Simulation summary

With DFT-PBEsol, we obtain for Co2FeGa (P4/mmm, #123) (on the lattice of Co2FeAl) a total magnetic moment per atom of 1.22 μ_B/atom. In experiments on unstrained Co2FeGa (Fm-3m), the saturation moment per atom is 1.292 μB.
Calculations on MnFeAgAl3 (I4/mmm, #139) with DFT-PBEsol yield a total magnetic moment per atom of 0.38 μ_B/atom.
Calculations on TiCrSi4C6 (Pmm2) with DFT (LDA) yield a total magnetic moment per atom of 0.00 μ_B/atom.
With LDA (VWN), we obtain for CmNi2 (Fd-3m) a total magnetic moment per atom of 0.00 μ_B/atom.
With DFT-PBEsol, we obtain for Gd2Ni2Sn (Immm, #71) a total magnetic moment per atom of 2.85 μ_B/atom.
With PBEsol+SOC, we obtain for GdIr2Ga2 (I4/mmm, #139) (+1% uniaxial strain along [001]) a total magnetic moment per atom of 1.41 μ_B/atom.
With hybrid DFT (HSE06), we obtain for V2AlZn5 (C222, #21) a total magnetic moment per atom of 0.63 μ_B/atom.
Calculations on TaV2MoO6 (R3, #146) with r2SCAN+rVV10 (remark: doubtful) yield a total magnetic moment per atom of 0.30 μ_B/atom.
Calculations on Zr2VIn3 (R-3m, #166) with PBEsol+SOC yield a total magnetic moment per atom of 0.17 μ_B/atom.
With DFT-PBEsol, we obtain for NaTbO2 (I41/amd, #141) (-0.5% biaxial strain in the (001) plane) a total magnetic moment per atom of 1.50 μ_B/atom.
Calculations on Mn2Fe3 (Fmmm, #69) (at 12 GPa) with mBEEF yield a total magnetic moment per atom of 1.71 μ_B/atom.
Calculations on MnNi (P4/mmm, #123) (on the lattice of MnCu) with LDA+SOC yield a total magnetic moment per atom of 0.00 μ_B/atom.
Calculations on Zr2VFe3 (R-3m, #166) with optB88-vdW+SOC (remark: doubtful) yield a total magnetic moment per atom of 0.48 μ_B/atom.
Calculations on Ca2HfVN4 (P2/m, #10) (on the lattice of Ca2HfTaN4) with DFT (LDA) yield a total magnetic moment per atom of 0.05 μ_B/atom.
Calculations on AgMn2InTe4 (I-42m, #121) (-0.75% biaxial strain in the (001) plane) with DFT (r2SCAN) yield a total magnetic moment per atom of 0.00 μ_B/atom.
With vdW-DF-cx, we obtain for Mn3VSe8 (P-3m1) a total magnetic moment per atom of 0.82 μ_B/atom.